{"formula": "V-Cr compound V5Cr", "sg": "P4/mmm", "xc": "PET-OMat-S (machine-learned potential)", "volume per atom [Å^3/atom]": 13.1}
{"formula": "6H-SiC", "case": "under biaxial strain of +2% in the (11-20) plane", "xc": "r2SCAN", "volume per atom [Å^3/atom]": 10.7, "experiment": "unstrained SiC (6-layer polytype, P63mc): volume = 10.36 Å³/atom (diffraction)"}
{"formula": "α-AgGaO2", "case": "5 GPa", "xc": "r2SCAN", "volume per atom [Å^3/atom]": 11.7, "experiment": "AgGaO2 (Pna21) at ambient pressure: volume = 13.59 Å³/atom (293 K, diffraction)"}
{"formula": "indium yttrium oxide InYO2", "sg": "R-3m", "xc": "r2SCAN", "volume per atom [Å^3/atom]": 16.6}
{"formula": "rubidium barium thorium selenide Rb2BaThSe4", "sg": "P2/m", "xc": "r²SCAN+D3(BJ)+SOC", "volume per atom [Å^3/atom]": 35.2}
{"formula": "titanium gold hydride Ti2AuH2", "sg": "I4/mmm", "xc": "HSE06", "volume per atom [Å^3/atom]": 10.8}
{"formula": "Co2Al2Si", "sg": "C2/m", "xc": "PBEsol", "volume per atom [Å^3/atom]": 12.6}
{"formula": "Cu2MgSnS4", "sg": "I-42m", "xc": "vdW-DF3-opt2", "volume per atom [Å^3/atom]": 20.7}
{"formula": "Al2SeSBr2", "sg": "P-1", "xc": "HSE06+D3", "volume per atom [Å^3/atom]": 28.8}
{"formula": "ordered Al0.25In0.75Se", "sg": "Pm-3m", "xc": "r²SCAN+SOC", "volume per atom [Å^3/atom]": 24.2}
{"formula": "Ta-V-Pt compound TaV3Pt4", "sg": "I4/mmm", "xc": "PBEsol", "volume per atom [Å^3/atom]": 14.3}
{"formula": "cobalt aluminum germanide Co5Al4Ge", "sg": "P4/mmm", "xc": "PBEsol", "volume per atom [Å^3/atom]": 11.4}
{"formula": "tungsten aluminum sulfide WAlS4", "sg": "P21/c", "xc": "HSE06", "volume per atom [Å^3/atom]": 18.3}
{"formula": "gold scandium sulfide AuScS2", "sg": "R-3m", "xc": "HSE06", "volume per atom [Å^3/atom]": 23.0}
{"formula": "SrZnC2O6", "sg": "R-3", "case": "under biaxial strain of +0.75% in the (10-10) plane", "xc": "SevenNet-l3i5+D3(BJ) (machine-learned potential)", "volume per atom [Å^3/atom]": 11.9}
{"formula": "InB2AlP4", "sg": "Pm", "xc": "vdW-DF2", "volume per atom [Å^3/atom]": 18.8}
{"formula": "Ti2Si5C7", "sg": "R3m", "xc": "r2SCAN", "volume per atom [Å^3/atom]": 11.1}
{"formula": "molybdenum tungsten boride MoWB", "sg": "Cmcm", "xc": "optB86b-vdW", "volume per atom [Å^3/atom]": 12.2}
{"formula": "TiV2Si2C5", "sg": "P3m1", "xc": "AM05", "volume per atom [Å^3/atom]": 11.2}
{"formula": "lithium yttrium sulfide LiYS2", "sg": "I41/amd", "case": "under biaxial strain of +0.8% in the (001) plane", "xc": "PBEsol", "volume per atom [Å^3/atom]": 20.1}
{"formula": "niobium boride Nb3B2", "sg": "P4/mbm", "xc": "SevenNet-0 (machine-learned potential)", "volume per atom [Å^3/atom]": 12.9}
{"formula": "Nb-Mo-Au compound Nb2MoAu", "sg": "P4/mmm", "xc": "AM05", "volume per atom [Å^3/atom]": 16.7}
{"formula": "scandium indium aluminum nitride Sc2InAlN4", "sg": "P2/m", "case": "+1.2% [100] uniaxial strain", "xc": "r2SCAN", "volume per atom [Å^3/atom]": 11.1}
{"formula": "Hf-Au-Zn compound HfAuZn2", "sg": "F-43m", "xc": "LDA", "volume per atom [Å^3/atom]": 15.9}
{"formula": "Li2Si", "sg": "R-3m", "xc": "MACE-MPA-0 (machine-learned potential)", "volume per atom [Å^3/atom]": 17.0}
{"formula": "L12 FeCu3", "xc": "SevenNet-0 (machine-learned potential)", "remark": "not the ground state", "volume per atom [Å^3/atom]": 12.1}
{"formula": "MgCd2InPd6Si2", "sg": "R3m", "xc": "HSE06", "volume per atom [Å^3/atom]": 16.4}
{"formula": "W2B", "sg": "I4/mcm", "case": "-1.5% biaxial strain in the (110) plane", "xc": "OFR2", "volume per atom [Å^3/atom]": 12.0, "experiment": "unstrained W2B (I4/mcm): volume = 12.26 Å³/atom (diffraction)"}
{"formula": "VRh2Ni", "sg": "P4/mmm", "xc": "r²SCAN+rVV10", "volume per atom [Å^3/atom]": 12.5}
{"formula": "W-Mo-Co-Ru compound W2Mo4CoRu3", "sg": "Amm2", "xc": "PBEsol", "volume per atom [Å^3/atom]": 14.5}
{"formula": "In3AlAs2SbP", "sg": "Cm", "xc": "mBEEF", "volume per atom [Å^3/atom]": 27.8}
{"formula": "ordered GaAs0.75P0.25", "sg": "Cm", "xc": "PET-OMAD-S (machine-learned potential)", "volume per atom [Å^3/atom]": 22.0}